First-principles data

HSE06 predicts that triclinic CuWO₄ has a calculated band gap of 3.53 eV. As measured, CuWO4 (P-1) has an optical gap of 2.3 eV (from a fit that assumes an indirect gap, at room temperature, by optical absorption, on a single crystal).
r2SCAN gives TlSbO3 (P-31c) a calculated band gap of 2.98 eV.
vdW-DF3-opt2 gives trigonal Ta₃TeBr₇ (P3m1, trigonal) a calculated band gap of 0.68 eV.
r2SCAN gives tetragonal TaV₃O₁₀ (P4, tetragonal) a calculated band gap of 1.73 eV.
HSEsol predicts that monoclinic Cu₁₆CdZn₇Si₇PoTe₃₂ (Cm, monoclinic) has a calculated band gap of 0.80 eV.
HSE06 predicts that tetragonal Li₆Cu₄MgZn₄Si₅S₂₀ (I4̄, tetragonal) has a calculated band gap of 3.59 eV.
HSE06 predicts that orthorhombic Al₃AsP₂ (Cmc2₁, orthorhombic) has a calculated band gap of 2.57 eV.
r2SCAN0 gives cubic Ba₂₆YO₂₆N (Fm3̄m, cubic) a calculated band gap of 3.11 eV.
r2SCAN gives KGeTaO5 (P-1) a calculated band gap of 3.98 eV.
r2SCAN predicts that monoclinic Cu₂AlS₃ (Cc, monoclinic) has a calculated band gap of 0.00 eV.
HSE06 gives Y2Bi12PtRuO24 (P1) a calculated band gap of 1.67 eV.
HSE06 gives hexagonal Al₃BC (P6₃cm, hexagonal) a calculated band gap of 1.04 eV.